DFT-HSE06 predicts that BiMg₇Ta₁₆O₄₈ (Fmmm, #69) has a volume per atom of 12 A^3/atom.

When CaMg2Sb2 (P-3m1) is measured, the volume is 28.51 Å³/atom (diffraction). DFT-r2SCAN predicts that CaMg2Sb2 (P-3m1) has a volume per atom of 28 A^3/atom.

HSEsol predicts that GaAl₃₁Sb₁₆P₁₆ (C2, #5) has a volume per atom of 24 A^3/atom.

When SmH2 (Fm-3m) is measured, the volume is 12.95 Å³/atom (diffraction). DFT-r2SCAN predicts that samarium dihydride (SmH₂) (Fm3̄m, #225) has a volume per atom of 13 A^3/atom.

r2SCAN+rVV10 gives Cu2CdSnTe4 (I-42m) a volume per atom of 30 A^3/atom.

DFT-r2SCAN predicts that La₈Ir₂₄AuGa₁₅ (Cmm2, #35) has a volume per atom of 18 A^3/atom.

DFT-HSE06 predicts that thortveitite-type Sc2Ge2O7 (C2/m) has a volume per atom of 12 A^3/atom.

DFT-r2SCAN gives Sc3Sb2Te (P-3m1) a volume per atom of 26 A^3/atom.

DFT-r2SCAN gives Sr2Cu6As5 (I4/mmm) a volume per atom of 18 A^3/atom.

DFT-PBEsol gives Fe2Ga3 (P-3m1) a volume per atom of 14 A^3/atom.

r2SCANh gives Sr₂₀Au₇AlO₃₂ (I4̄2m, #121) a volume per atom of 15 A^3/atom.

DFT-r2SCAN predicts that In3Al (R-3m) has a volume per atom of 24 A^3/atom.

r2SCAN+rVV10 predicts that Sr5Bi3 (P63/mcm) has a volume per atom of 38 A^3/atom.

DFT-r2SCAN gives HgPb₂₆ (Fm3̄m, #225) a volume per atom of 31 A^3/atom.

r2SCAN+rVV10 gives La₂I₂Br (R3̄m, #166) a volume per atom of 36 A^3/atom.

HSE06+D3 predicts that CaPbCl₄ (C2/m, #12) has a volume per atom of 28 A^3/atom.

DFT-r2SCAN gives Sn₃GeO₅ (P2₁, #4) a volume per atom of 16 A^3/atom.

r2SCAN+rVV10 predicts that Bi₅S₇ (C2/m, #12) has a volume per atom of 26 A^3/atom.

r2SCAN+rVV10 gives ordered GaSe₀.₇₅S₀.₂₅ (Cm, #8) a volume per atom of 24 A^3/atom.

DFT-r2SCAN gives TmIn₃Al₈P₁₂ (P1, #1) a volume per atom of 22 A^3/atom.

r2SCAN+rVV10 gives Pr₂Cu₂Sn₃ (Cmcm, #63) a volume per atom of 23 A^3/atom.

DFT-r2SCAN predicts that Cu₂SnTeS₂ (Imm2, #44) has a volume per atom of 23 A^3/atom.

r2SCAN+rVV10 gives Lu₂Zr₂O₇ (C2/m, #12) a volume per atom of 16 A^3/atom.

DFT-HSE06 predicts that Ba₃Si₆O₉N₄ (P3, #143) has a volume per atom of 14 A^3/atom.

r2SCAN+rVV10 gives Ta₂Nb₅ (I4/mmm, #139) a volume per atom of 18 A^3/atom.

r2SCAN+rVV10 predicts that IrTe₇Se₃₂ (P1, #1) has a volume per atom of 30 A^3/atom.

DFT-PBEsol gives Fe₆ZnInN₂ (Fm3̄m, #225) a volume per atom of 11 A^3/atom.

DFT-r2SCAN gives Ti₃ON (R3c, #161) a volume per atom of 11 A^3/atom.

r2SCAN+rVV10 gives cryolite-type Na3CuF6 (P21/c) a volume per atom of 12 A^3/atom.

Experiment gives CrB2 (P6/mmm) a volume of 7.82 Å³/atom (diffraction). DFT-PBEsol predicts that AlB2-type CrB2 (P6/mmm) has a volume per atom of 7 A^3/atom.

DFT-r2SCAN predicts that Ni3RhGa4 (R3) has a volume per atom of 13 A^3/atom.

When MnFe2O4 (Fd-3m) is measured, the volume is 10.96 Å³/atom (diffraction). r2SCAN+U predicts that spinel manganese ferrite (Fd3̄m, #227) has a volume per atom of 11 A^3/atom.